Within r2SCAN+U, La3MgAlO7 (P63) is found to have a computed smallest direct gap of 4.24 eV.
Within HSE06, calcium ferrite-type CaAl2O4 (Pnma) is found to have a computed smallest direct gap of 6.75 eV.
Within HSE06, Zr₁₅Hf₄ScLiO₃₉ (P1, No. 1) is found to have a computed smallest direct gap of 2.21 eV.
Sn₃Ga₁₀Mg₃P₁₆ (P-43n, No. 218) was studied in HSE06, where its computed smallest direct gap equals 2.17 eV and its computed SOC-corrected band gap equals 2.14 eV.
AlAgI₃Br (Pnma, No. 62) was studied in HSE06, where its computed smallest direct gap equals 3.91 eV.
Mn₂La₂Ca₂O₉ (P321, No. 150) was studied in HSE06, where its computed smallest direct gap equals 4.19 eV and its mass density equals 5.24 g cm⁻³.
Within r2SCAN+rVV10, Be₃CdSe₄ (P2₁, No. 4) is found to have a computed smallest direct gap of 3.25 eV.
Al₃Be₂Mg₂Li₃S₁₀ (P2₁, No. 4) was studied in HSE06, where its computed smallest direct gap equals 5.12 eV.
MgGeN₂ (I-42d, No. 122) was studied in HSE06, where its computed smallest direct gap equals 3.93 eV. Experiment gives MgGeN2 (Pna21) a band gap of 4.28 eV (film, optical transmittance).
Within HSE06, PdSrF₆ (R-3, No. 148) is found to have a computed smallest direct gap of 4.56 eV and a computed SOC-corrected band gap of 4.48 eV.
Within HSE06, LaTlGe₂O₆ (C2/c, No. 15) is found to have a computed smallest direct gap of 4.98 eV.
TiAl₂MgO₆ (R3, No. 146) was studied in r2SCAN+U, where its computed smallest direct gap equals 4.10 eV.
red ZnP₂ was studied in HSE06, where its computed smallest direct gap equals 2.26 eV. When ZnP2 (P41212) is measured, the smallest direct gap is 2.46 eV (at an unstated temperature).
Within HSE06, BaSi₃O₇ (P2₁, No. 4) is found to have a computed smallest direct gap of 6.76 eV, a computed SOC-corrected band gap of 6.66 eV, a mass density of 3.30 g cm⁻³ and an energy relative to competing phases of 23 meV/atom.
Within HSE06, insoluble anhydrite (CaSO₄) is found to have a computed smallest direct gap of 8.70 eV.
Cu₃Ag₃Cs₂Ge₈Si₆S₂₄ (P2, No. 3) was studied in HSE06, where its computed smallest direct gap equals 3.07 eV and its computed SOC-corrected band gap equals 3.06 eV.
Ca₄SbAs (I4mm, No. 107) was studied in HSE06, where its computed smallest direct gap equals 0.77 eV and its computed SOC-corrected band gap equals 0.60 eV.
Mn₈Sr₅Ba₄GeO₂₇ (R-3m, No. 166) was studied in HSE06, where its computed smallest direct gap equals 3.80 eV.
Within HSE06, Ti₁₉Zn₁₀O₄₈ (P1, No. 1) is found to have a computed smallest direct gap of 4.58 eV, a mass density of 4.40 g cm⁻³ and an energy relative to competing phases of 27 meV/atom.
MgRbF₃ (Cmcm, No. 63) was studied in HSE06, where its computed smallest direct gap equals 8.88 eV.
m-NbLaO₄ was studied in HSE06, where its computed smallest direct gap equals 5.44 eV. Measurements on it find a band gap of 4.35 eV (monoclinic fergusonite, powder, UV-vis diffuse reflectance).
Within HSE06, In₂AsP (I-42d, No. 122) is found to have a computed smallest direct gap of 0.91 eV.
Al2Ge2O7 (P21/c) was studied in r2SCAN, where its computed smallest direct gap equals 4.28 eV.
Within HSE06, TiSr₂GeO₆ (Fm-3m, No. 225) is found to have a computed smallest direct gap of 4.46 eV and a mass density of 5.73 g cm⁻³.
Within HSE06, ZrCd₂Ca₂Si₃O₁₂ (I4₁/acd, No. 142) is found to have a computed smallest direct gap of 4.20 eV.
Within HSE06, La₂O₄ (P3₁21, No. 152) is found to have a computed smallest direct gap of 5.35 eV and a computed SOC-corrected band gap of 5.28 eV.
Within HSE06, Na2Li2ZnTeO6 (Fddd) is found to have a computed smallest direct gap of 3.89 eV, a mass density of 4.60 g cm⁻³ and an energy relative to competing phases of 35 meV/atom.
Within HSE06+D3, Bi3Al3Mo2Se13 (P312) is found to have a computed smallest direct gap of 1.32 eV, a computed SOC-corrected band gap of 1.05 eV, a mass density of 6.28 g cm⁻³ and an energy relative to competing phases of 100 meV/atom.
Within HSE06, V₄SrBaN₈ (P-31m, No. 162) is found to have a computed smallest direct gap of 2.37 eV and a computed SOC-corrected band gap of 2.27 eV.
SnAl₂ZnAs₄ (I-4, No. 82) was studied in HSE06, where its computed smallest direct gap equals 1.50 eV.
CuAsSe (Pbcn, No. 60) was studied in HSE06, where its computed smallest direct gap equals 0.63 eV.
Within HSE06, Ga₂BeSiN₄ (I-4, No. 82) is found to have a computed smallest direct gap of 4.70 eV.